{"compound": "TaRhGe", "space_group": "F-43m", "method": "r2SCAN+rVV10", "mean atomic volume [A^3/atom]": 17.3}
{"compound": "RuTa3Se8", "space_group": "Imm2", "method": "vdW-DF3-opt2", "mean atomic volume [A^3/atom]": 21.1}
{"compound": "CsBe2SbF8", "space_group": "P-3", "method": "rev-vdW-DF2", "mean atomic volume [A^3/atom]": 16.7}
{"compound": "tetragonal SrCuPH", "space_group": "P4/nmm, No. 129", "method": "r2SCAN+rVV10", "mean atomic volume [A^3/atom]": 16.5}
{"compound": "BaPbZrPoO6", "space_group": "C2/c", "method": "HSE06", "mean atomic volume [A^3/atom]": 15.4}
{"compound": "cubic RbAu (rubidium auride)", "space_group": "Pm-3m, No. 221", "method": "r²SCAN", "mean atomic volume [A^3/atom]": 34.5, "experiment": "volume 34.41 Å³/atom (293 K, diffraction)"}
{"compound": "KAu8Ga14", "space_group": "I4/mmm", "method": "r2SCAN+rVV10", "mean atomic volume [A^3/atom]": 19.3}
{"compound": "orthorhombic MgGeN2 (magnesium germanium nitride)", "space_group": "Pca2_1, No. 29", "method": "r2SCAN+rVV10", "mean atomic volume [A^3/atom]": 11.7}
{"compound": "rhombohedral Tc3H", "space_group": "R-3c, No. 167", "method": "r²SCAN", "mean atomic volume [A^3/atom]": 11.1}
{"compound": "tetragonal BaBi3O4SeCl", "space_group": "P4/nmm, No. 129", "method": "r²SCAN", "mean atomic volume [A^3/atom]": 20.3}
{"compound": "GaAl4P5", "space_group": "Cm", "method": "HSE06", "mean atomic volume [A^3/atom]": 20.5}
{"compound": "Y4C2Se", "space_group": "R-3m", "method": "vdW-DF3-opt2", "mean atomic volume [A^3/atom]": 21.3}
{"compound": "rhombohedral Nb2FeCoSnSb", "space_group": "R3m, No. 160", "method": "r2SCAN+rVV10", "mean atomic volume [A^3/atom]": 17.2}
{"compound": "monoclinic Pt2WO4", "space_group": "C2/c, No. 15", "method": "r²SCAN", "mean atomic volume [A^3/atom]": 12.5}
{"compound": "tetragonal NaGaSb2", "space_group": "P-42_1m, No. 113", "method": "r2SCAN+rVV10", "mean atomic volume [A^3/atom]": 32.2}
{"compound": "rhombohedral Zn5Ga3Al3", "space_group": "R3m, No. 160", "method": "r²SCAN", "mean atomic volume [A^3/atom]": 15.7}
{"compound": "tetragonal Tl2CdSiTe4", "space_group": "I-42m, No. 121", "method": "r²SCAN", "mean atomic volume [A^3/atom]": 32.7}
{"compound": "cubic FeRuSi2", "space_group": "Fm-3m, No. 225", "method": "r²SCAN", "mean atomic volume [A^3/atom]": 11.4}
{"compound": "trigonal Cd2In3Mo2S4", "space_group": "P-3m1, No. 164", "method": "r2SCAN+rVV10", "mean atomic volume [A^3/atom]": 20.9}
{"compound": "monoclinic K2MgFe(CN)6", "space_group": "P2_1/c, No. 14", "method": "r²SCAN", "mean atomic volume [A^3/atom]": 15.6, "experiment": "volume 15.98 Å³/atom (298 K, diffraction)"}
{"compound": "tetragonal Sn2IrO6", "space_group": "P4_2/mnm, No. 136", "method": "HSE06", "mean atomic volume [A^3/atom]": 11.6}
{"compound": "TlSn2Sb", "space_group": "P4/mmm", "method": "r2SCAN+rVV10", "mean atomic volume [A^3/atom]": 27.8}
{"compound": "hexagonal ordered NiIn0.5Ga0.5", "space_group": "P6_3/mmc, No. 194", "method": "r²SCAN", "mean atomic volume [A^3/atom]": 14.2}
{"compound": "tetragonal Mg3Pd5Cu", "space_group": "I4mm, No. 107", "method": "r²SCAN", "mean atomic volume [A^3/atom]": 14.9}